Crystal	Symmetry	System	Functional	Remark	Result	experiment
S3Se3Sn2Ti	P3m1	-	optB88-vdW	-	harmonic mean of the directional hole effective masses 0.218 m_e	-
GaInN2	P3m1	-	vdW-DF-cx	-	theoretical Eg 0.15 eV	In0.5Ga0.5N (alloy, wurtzite, P63mc): band gap = 1.75 eV (film, 295 K, optical absorption)
CdTe	-	-	HSE	-	theoretical Eg (direct) 1.363 eV	band gap = 1.44 eV (298 K)
B2 MoW	-	-	PET-MAD-S 1.6 (machine-learned potential)	-	shear modulus (VRH average) 96.40 GPa; Hill Young's modulus EH 252.1 GPa; second-order elastic constant C11 348.5 GPa; second-order elastic constant C12 153.6 GPa; second-order elastic constant C44 95.72 GPa; Poisson's ratio (Voigt–Reuss–Hill average) 0.308	-
MoS9W2	Cmmm	-	GGA-PBEsol	-	DOS within ~0.4 eV of EF 0.585 states/eV per atom	-
ThCo2Sn2	P4/nmm	spins alternating (100) planes	GGA-PBEsol	-	cell volume per atom 19.0 Å³ per atom	-
AlBIn2N4	Cm	-	rev-vdW-DF2	doubtful	harmonic mean of the directional hole effective masses 1.268 m_e	-
Tl2MnVF7	Imma	-	PBE+U	-	a-axis length 7.957 Å; lattice constant b 11.06 Å; lattice parameter c 8.495 Å	-
PbWN2Se2	P4mm	-	PBE+D3(BJ)	-	cell volume per atom 19.7 Å³ per atom	-
MgO8Sc4Zn	F-43m	-	MACE-MPA-0+D3(BJ) (machine-learned potential)	-	frequency of the lowest Γ-point optical mode (negative values denote imaginary frequencies) 112.0 cm⁻¹	-
FeKO8Ti3	Cm	-	PBE+U	-	magnetic moment per atom 0.00 Bohr magnetons per atom	-
Hg8S5Se3	P3m1	uniaxial strain ε = +1.6% along [0001]	PET-OMAD-S (machine-learned potential)	-	cell volume per atom 26.7 Å³ per atom	-
YCu3Se3	R-3	-	DFT-LDA	doubtful: it includes the strain energy of another functional's geometry	ΔEf -0.76 eV per atom	-
2H-WTe2	P63/mmc	-	rev-vdW-DF2	-	volumetric mass density 9.541 g cm⁻³; mean distance to the closest neighbouring atom 2.737 Å; a-axis length 3.536 Å; lattice parameter c 14.12 Å; ⟨d⟩ from the Te site to its 3 NNs 2.737 Å	WTe2 (orthorhombic, Pmn21): density = 9.43 g/cm³ (298 K)
B4LiSn2	Amm2	at the lattice parameters of LiSn2C4	rev-vdW-DF2	doubtful	DOS within ~0.2 eV of EF 0.400 states/eV per atom	-
O2SSc2	I4/mmm	-	GGA-PBEsol	without LO-TO splitting	highest phonon wavenumber at q = 0 (without LO–TO splitting) 626 cm⁻¹	-
F6FeKV	Imma	-	PBE+U	-	maximum atom-resolved spin moment 3.780 μB	-
Sr5Hg4Al	P4/mmm	-	GGA-PBE	-	theoretical Eg 0.00 eV	-
TeZn	-	-	GGA-PBEsol	doubtful	orientationally averaged electronic relative permittivity εr,∞ 9.123	electronic permittivity = 7.3 (cubic, 300 K)
Co3NiSi8	Pmmm	uniaxial strain ε = +4.5% along [100]	revPBE	-	theoretical Eg 0.00 eV	-
Al2AsSb	R3m	-	GGA-PBE	-	ΔEf -0.31 eV per atom	-
TlSe-type InKS2	-	-	GGA-PBEsol	-	cell volume per atom 24.8 Å³ per atom	InKS2 (C2/c): volume = 27.91 Å³/atom (diffraction)
Ba6O2PtSn	P4/mmm	-	SevenNet-0 (machine-learned potential)	-	bulk modulus K 45 GPa	-
CuIn4	Ccce	-	MACE-MPA-0 (machine-learned potential)	without LO-TO splitting	highest phonon wavenumber at q = 0 (without LO–TO splitting) 152 cm⁻¹	-